Calculated properties

NbNi₅ [F4̄3m] by DFT (r2SCAN) (remark: the magnetic order is undecided) → largest atomic moment 0.22 μB, magnetisation 0.12 T, size of the spin polarisation at Fermi level 12 %, lead of parallel spins over the best other order 0.0 meV per magnetic atom
TiFeP [Pnma] by DFT (r2SCAN) → largest atomic moment 2.05 μB, magnetisation 0.00 T, size of the spin polarisation at Fermi level 0.00 %, lead of parallel spins over the best other order -52 meV per magnetic atom
TiVO3 [R3c] by hybrid DFT (HSE06) → largest atomic moment 2.00 μB, magnetisation 0.00 T, lead of parallel spins over the best other order -64 meV per magnetic atom
Ti₃VReCoO [I4₁md] by DFT (r2SCAN) (remark: the magnetic order is undecided) → largest atomic moment 0.60 μB, magnetisation 0.11 T, size of the spin polarisation at Fermi level 9 %, lead of parallel spins over the best other order 0.3 meV per magnetic atom
Ni₅SnBi [Cmcm] by DFT (r2SCAN) (remark: the magnetic order is undecided) → largest atomic moment 0.51 μB, magnetisation 0.13 T, size of the spin polarisation at Fermi level 47 %, lead of parallel spins over the best other order -0.3 meV per magnetic atom
CrTiO₃ [P1̄] by r2SCAN+U → largest atomic moment 2.46 μB, magnetisation 0.00 T, lead of parallel spins over the best other order -6 meV per magnetic atom
Mn₅Ga₂Ge [P4/mmm] by DFT (r2SCAN) → largest atomic moment 3.76 μB, magnetisation 0.00 T, size of the spin polarisation at Fermi level 0.00 %, lead of parallel spins over the best other order -81 meV per magnetic atom
SrV₂O(PO₄)₂ [Pnma] by r2SCAN+U (remark: the magnetic order is undecided) → largest atomic moment 1.59 μB, magnetisation 0.26 T, lead of parallel spins over the best other order 0.0 meV per magnetic atom
Ti₄NiCd₂ [I4/mmm] by DFT (r2SCAN) (remark: the magnetic order is undecided) → largest atomic moment 0.31 μB, magnetisation 0.00 T, size of the spin polarisation at Fermi level 0.00 %, lead of parallel spins over the best other order -4 meV per magnetic atom
Sr₁₆Hf₇WO₃₂ [P2/m] by PBE0 (remark: the magnetic order is undecided) → largest atomic moment 0.86 μB, magnetisation 0.03 T
Mn7Ge4 [Cm] by DFT (r2SCAN) → largest atomic moment 3.82 μB, magnetisation 0.00 T, size of the spin polarisation at Fermi level 0.00 %, lead of parallel spins over the best other order -12 meV per magnetic atom
EuAl₃ [P6₃/mmc] by DFT (r2SCAN) (remark: the magnetic order is undecided) → largest atomic moment 6.85 μB, magnetisation 0.34 T, size of the spin polarisation at Fermi level 25 %, lead of parallel spins over the best other order -8 meV per magnetic atom
MnCu₄Sn [F4̄3m] by DFT (r2SCAN) → largest atomic moment 4.25 μB, magnetisation 0.00 T, size of the spin polarisation at Fermi level 0.00 %, lead of parallel spins over the best other order -54 meV per magnetic atom [measured: ordered moment 4.7 μB (for Mn, at 22 K, by neutron diffraction)]
pyrochlore Tm₂V₂O₇ by r2SCAN+U (remark: 4f moments left out) → largest atomic moment 0.84 μB, magnetisation 0.19 T, lead of parallel spins over the best other order 6 meV per magnetic atom
Li2Cu3F8 [P4332] by r2SCAN+U (remark: the magnetic order is undecided) → largest atomic moment 0.81 μB, magnetisation 0.23 T, lead of parallel spins over the best other order 0.0 meV per magnetic atom
Ti₆VZn₃Ga₆Al₁₂ [R3̄] by DFT (r2SCAN) (remark: the magnetic order is undecided) → largest atomic moment 1.56 μB, magnetisation 0.05 T, size of the spin polarisation at Fermi level 33 %, lead of parallel spins over the best other order 4 meV per magnetic atom